Calculated properties

Compound & Space group & expt. & Method & Mean atomic volume [Å^3/atom] \\
\hline
copper iodide (CuI) & Pmm2 & CuI (F-43m): volume 27.74 Å³/atom (diffraction) & vdW-DF-cx & 26.0 \\
VSiO$_7$P & P1 & - & r2SCAN+U & 11.1 \\
Sillén-type BiBaO$_2$Br & - & - & r2SCANh & 23.2 \\
indium diiodide (InI$_2$) & P-3m1 & InI2 (Pnna): volume 42.98 Å³/atom (diffraction) & r2SCAN+rVV10 & 37.2 \\
PdNa$_4$S$_3$ & Immm & - & optB86b-vdW & 20.3 \\
Ru$_4$FeMgSb$_2$ & I4$_1$/amd & - & r2SCAN+rVV10 & 14.8 \\
Mn2Mo3O11 & C2 & - & r2SCAN+U & 19.4 \\
Ra$_2$RbSbBr$_2$ & P6$_3$/mmc & - & r2SCAN+rVV10 & 44.6 \\